Simulation summary

[PET-OMAD-S (machine-learned potential)] TiVC2 (R-3m, #166), -1% biaxial strain in the (11-20) plane: strain energy = 3.076 meV/atom, average in-plane stress (σxx + σyy)/2 (tensile > 0) = -5.426 GPa
[PBE] ZrO2 (P42/nmc) (remark: doubtful): directional harmonic mean hole mass ⟨1/mh*⟩⁻¹ = 1.520 m_e
[PBE] SnSi2C3 (Cmc2_1, #36): directional harmonic mean hole mass ⟨1/mh*⟩⁻¹ = 0.652 m_e
[PBE] RuNi (Cmmm): ΔEf = 0.4 eV/atom
[PBEsol] InSbSeTe2, 2D sheet (remark: without LO-TO splitting): top zone-centre optical mode = 182 cm⁻¹
[optB88-vdW] HfTiN (Cmmm, #65), -2% biaxial strain in the (100) plane: computed bandgap energy = 0.0 eV
[PBEsol] BaPbZr2O6 (P4/mmm, #123), at 3 GPa: unit-cell edge length a = 4.144 angstrom, lattice parameter c = 8.282 angstrom, mass density = 7.274 g/cm³, mean nearest-neighbour distance = 2.238 angstrom, shortest O–neighbor distance in the first coordination shell = 2.049 angstrom, longest O bond length in the first coordination shell = 2.092 angstrom
[LDA] Zr2TiSiO8 (Cmm2, #35) (remark: doubtful: it includes the strain energy of another functional's geometry): ΔEf = -3.4 eV/atom
[Stillinger-Weber (force field)] Cd4HgTe5 (I-4, #82), -1% biaxial strain in the (001) plane: strain energy = 1.269 meV/atom, average in-plane stress (σxx + σyy)/2 (tensile > 0) = -0.609 GPa
[LDA] CoCuIn (P3m1): computed bandgap energy = 0.0 eV
[HSE06] WMoSe4, sheet, +2.25% uniaxial strain along a shortest lattice vector: ionization potential = 5.7 eV
[PBE] Sb2S3, 2D sheet, +1% biaxial strain in its plane: ionization potential = 6.1 eV
[PET-OMat-S (machine-learned potential)] Rh5B4 (P6_3/mmc, #194), at 20 GPa: V/N = 10 A^3/atom; vs experiment: Rh5B4 (P63/mmc) at ambient pressure: volume 10.72 Å³/atom (diffraction)
[PBE] HfTiO4 (C2/m, #12): computed minimum direct band gap = 3.050 eV
[PBEsol+D3(BJ)] InBP2 (P-4m2, #115): ΔEf = 0.1 eV/atom
[rev-vdW-DF2] WReSe4 (P-6m2): net magnetic moment μ = 0.1 μB per atom